GdI3 [C2/m] by r2SCAN+rVV10 → hole mass (at 13° from the normal to the ab plane) 0.67 m_e, hole mass (at 13° from a) 2.1 m_e, hole mass (along b) 4.6 m_e
tetragonal Sc2CoNiGa10 [P4/mmm, tetragonal] by r²SCAN → formation energy -0.45 eV/atom
β-MgSO4 by r²SCAN → gap slope with pressure 85.9 meV/GPa, calculated gap slope with log volume -6.29 eV, calculated least direct gap slope with log volume -6.42 eV, hydrostatic bulk modulus 73.2 GPa [expt.: MgSO4 (Cmcm): bulk modulus 64.11 GPa (neutron powder diffraction to 6.4 GPa at room temperature)]
TlPb2LaS4 [P2/m] by r2SCAN+rVV10 → calculated least direct gap 0.96 eV, calculated band gap with spin-orbit coupling 0.50 eV
trigonal K2ReF6 [P-3m1, trigonal] by r²SCAN → largest spin moment within a sphere 1.47 μB
monoclinic RbAcMgSe3 [P2_1/m, monoclinic] by r2SCAN+rVV10 → mean Bader basin volume (Rb) 29.6 Å³, mean Bader basin volume (Mg) 6.6 Å³, mean Bader basin volume (Ac) 26.3 Å³, mean Bader basin volume (Se) 45.4 Å³
Sr10Nb5O14N5 [C2/m] by HSE → calculated band gap 0.00 eV
NiGeF6 [P-31c] by r2SCAN+U → elastic constant (C11) 101 GPa, elastic constant (C12) 25.1 GPa, elastic constant (C13) 41.1 GPa, elastic constant (C33) 140 GPa, elastic constant (C44) 58.7 GPa, elastic constant (C15) -12.3 GPa
La2CoAgGa [P21/m] by r²SCAN → electrons per atom (filled shells, La 5d) 2.2, band centre from the Fermi level (filled shells, La 5d) -1.83 eV, electrons per atom (filled shells, La 4f) 0.2, band centre from the Fermi level (filled shells, La 4f) -1.46 eV, electrons per atom (filled shells, Co 3d) 7.8, band centre from the Fermi level (filled shells, Co 3d) -2.10 eV
monoclinic Cs2AcBiSe4 [P2/m, monoclinic] by r2SCAN+rVV10 → mean Bader charge (Cs) 0.77 e, mean Bader charge (Bi) 1.19 e, mean Bader charge (Ac) 2.00 e, mean Bader charge (Se) -1.18 e
PbHg2S2I2 [P4/mbm] by r2SCAN+rVV10 → shear modulus 12.7 GPa, Young's modulus 33.9 GPa, Poisson ratio 0.33, density 7.25 g/cm³, hydrostatic bulk modulus 33.3 GPa, universal anisotropy index 0.57 [expt.: PbHg2S2I2 (tetragonal): density 7.349 g/cm³ (X-ray density)]
CaLaSn [P4/nmm] by r²SCAN → interband ε2 (0.5 eV) 15, interband ε2 (0.75 eV) 9.8, interband ε2 (1 eV) 10, interband ε2 (1.25 eV) 12, interband ε2 (1.5 eV) 14, interband ε2 (2 eV) 16
monoclinic Co5PtSe12 [C2/m, monoclinic] by r2SCAN+rVV10 → formation energy -0.31 eV/atom
Tl5Mg3Br12 [P-62m] by r2SCAN+rVV10 → states at the Fermi level 0.31 per eV per atom
RbHgGa2I8 [P-3] by r2SCAN+rVV10 → sizes of spin moments (with spin-orbit coupling, Hg) 0.31 μB
HfVIrAl [F-43m] by r²SCAN → volume 15.8 Å³/atom